Simulation summary

With DFT (PBEsol), we obtain for simple cubic bismuth an atomic volume of 33.5 Å³/atom. As measured, Bi (R-3m) has a volume of 34.99 Å³/atom (4 K, diffraction).

Calculations on ordered SnZr0.5Ti0.5O3 (space group R3m) with PW91 yield a calculated minimum direct energy gap of 2.300 eV.

Calculations on Nb4C3Hf (space group P6_3/mmc) with DFT-LDA yield a D(E) averaged from about 0.4 eV below to about 0.4 eV above E_F of 0.567 states/eV per atom.

With DFT (PBEsol), we obtain for PtPdSn8 (space group C222) a D(E) averaged from about 0.2 eV below to about 0.2 eV above E_F of 0.347 states/eV per atom.

With Stillinger-Weber (force field), we obtain for R8 silicon (space group R-3) an atomic volume of 18.0 Å³/atom. Measurements on Si (Fd-3m) find a volume of 20.02 Å³/atom (298 K, diffraction).

Calculations on alpha-beryllium chloride (-2% biaxial strain in the (100) plane) with rVV10 yield an electron effective mass m* of 0.61 m_e.

Calculations on fluorite-type ScH2 (space group Fm-3m) with PET-OMAD-S (machine-learned potential) (remark: without LO-TO splitting) yield an ω_max(Γ) of 1191 cm-1.

With DFT-LDA, we obtain for CdGeN2 (cadmium germanium nitride) (space group P3m1) (+3% biaxial strain in the (10-10) plane) an atomic volume of 13.7 Å³/atom.